{"formula": "Na2Li2SeS3", "sg": "P3m1", "xc": "revPBE", "remark": "doubtful: the cell and its end members may not have kept one structure", "energy relative to the composition-weighted average of NaLiS2 and NaLiSe2 in their P3m1 forms [meV/atom]": 1.160}
{"formula": "WTiO4 (100)", "sg": "I-4m2", "case": "5.9 Å thick film", "xc": "PBEsol+U", "remark": "doubtful: it includes the strain energy of another functional's geometry", "surface formation energy [J/m2]": 1.5}
{"formula": "Cs2PbSnBr3Cl3", "sg": "Cmmm", "xc": "PBEsol", "atomic volume [Å3/atom]": 37}
{"formula": "3C-SiC (110)", "case": "9.2 Å thick hydrogen-passivated film", "xc": "r²SCAN", "ionization energy [eV]": 5.3}
{"formula": "Ag2BrI (100)", "sg": "C2/m", "case": "12.8 Å thick film", "xc": "PBE", "remark": "doubtful: the cells may differ in a second way, such as a distortion that only some of them made, so their differences needn't come from the stated change", "ionization energy [eV]": 5.4}
{"formula": "GdZn", "sg": "Pm-3m", "xc": "PBEsol", "density of states within about 0.2 eV of the Fermi energy [states/eV per atom]": 0.936, "mean Fermi velocity ⟨v_F⟩ [10⁵ m/s]": 3.403, "spin polarization ratio near the Fermi energy [%]": 12.14, "maximum local spin moment [μ_B]": 6.940}
{"formula": "TiNiSi2", "sg": "P4/mmm", "xc": "PBEsol", "bulk modulus K [GPa]": 171}
{"formula": "In2Te5", "sg": "Cmc21", "case": "2D sheet, thickness 1 layer", "xc": "PBEsol+D3", "remark": "doubtful: it includes the strain energy of another functional's geometry", "formation enthalpy [eV/atom]": -0.1}
{"formula": "CaC2 (001)", "sg": "I4/mmm", "case": "9.5 Å thick film", "xc": "r²SCAN", "mean nearest-neighbour (NN) spacing [Å]": 1.685, "separation of the film's two opposite outermost atomic planes [Å]": 7.592, "minimum atomic pair distance r_min [Å]": 1.253}
{"formula": "ZrTiSi2", "sg": "Pmc21", "xc": "SevenNet-l3i5 (machine-learned potential)", "remark": "without LO-TO splitting", "maximum zone-center phonon frequency (no LO-TO splitting) [cm^-1]": 417}
{"formula": "YPb2VO6", "sg": "Amm2", "xc": "PBEsol", "polycrystalline transverse sound velocity [km/s]": 1.729, "θ_D^el [K]": 233.7}
{"formula": "SnSeS (110)", "sg": "Imma", "case": "8.0 Å thick film", "xc": "LDA", "E_vac − E_CBM [eV]": 5.4}
{"formula": "epsilon-FeSi", "sg": "P213", "xc": "HSE06", "calculated band gap E_g [eV]": 1.5, "experiment": "band gap 0.06 eV (electrical transport)"}
{"formula": "WMoSi2C4", "sg": "P3m1", "xc": "PBEsol", "density of states within about 0.4 eV of the Fermi energy [states/eV per atom]": 0.413}
{"formula": "In2Ga6Se5S3", "sg": "P3m1", "xc": "PBE+D3(BJ)", "calculated largest energy gap near the Fermi level [eV]": 0.767, "calculated gap between the highest occupied and lowest unoccupied levels [eV]": 0.767}
{"formula": "ZnTe (110)", "case": "4.4 Å thick film", "xc": "PBEsol", "ionization energy [eV]": 5.4, "experiment": "ionisation energy 5.76 eV ((110) face)"}